## MgZn5Se4Te2 (P31m), (10-10) surface, 6.2 Å film
HISS results
theoretical minimum direct band gap: 3.685 eV

## (11-20)-oriented FrPbCO<sub>3</sub>F surface (P-6m2), thickness t = 13.5 Å
MS-B86bl results
remark: doubtful: the cells may differ in a second way, such as a distortion that only some of them made, so their differences needn't come from the stated change
theoretical minimum direct band gap: 3.641 eV

## (11-20)-oriented MgLuAlO<sub>4</sub> surface (R3m), thickness t = 8.4 Å
HISS results
theoretical minimum direct band gap: 5.625 eV

## (11-20)-oriented RbAlPH surface (P6<sub>3</sub>mc), thickness t = 9.9 Å
HLE17 results
theoretical minimum direct band gap: 2.286 eV

## (001)-oriented Mg<sub>2</sub>SiO<sub>4</sub> surface (Fddd), thickness t = 5.4 Å
HSE06 results
theoretical minimum direct band gap: 4.953 eV
observed: bulk Mg2SiO4 (forsterite, Pnma): optical gap 7.5 eV (single crystal, onset of absorption, possibly excitonic, band gap may be higher, optical transmission)

## Zn3Se2Te (I-4m2), (100) surface, 6.1 Å film
HSE06 results
theoretical minimum direct band gap: 2.499 eV

## CdI2 (R-3m), sheet, 2 layers
r2SCAN+D3(BJ)-ATM results
theoretical minimum direct band gap: 2.997 eV
observed: CdI2 (P63mc): smallest direct gap 3.8 eV (at an unstated temperature, by optical reflectivity, on a single crystal)

## In2PAs (Cm), (010) surface, 10.6 Å film
HSE06 results
theoretical minimum direct band gap: 1.509 eV

## Ga4AlSb5 (I-4m2)
HSE06 results
theoretical minimum direct band gap: 0.943 eV
observed: Al0.2Ga0.8Sb (alloy, F-43m): band gap 0.94 eV (300 K, cast ingot, p-type 8.6e17 to 2.8e18 cm-3, optical)

## (110)-oriented Mg<sub>2</sub>ZnS<sub>2</sub>Se surface (Cmc2<sub>1</sub>), thickness t = 12.0 Å
HSE06 results
theoretical minimum direct band gap: 3.955 eV

## LiAgSO<sub>4</sub> (I-4)
r²SCAN results
theoretical minimum direct band gap: 3.734 eV

## Sr<sub>2</sub>RuH<sub>6</sub> (Fm-3m)
HSE06 results
theoretical minimum direct band gap: 3.697 eV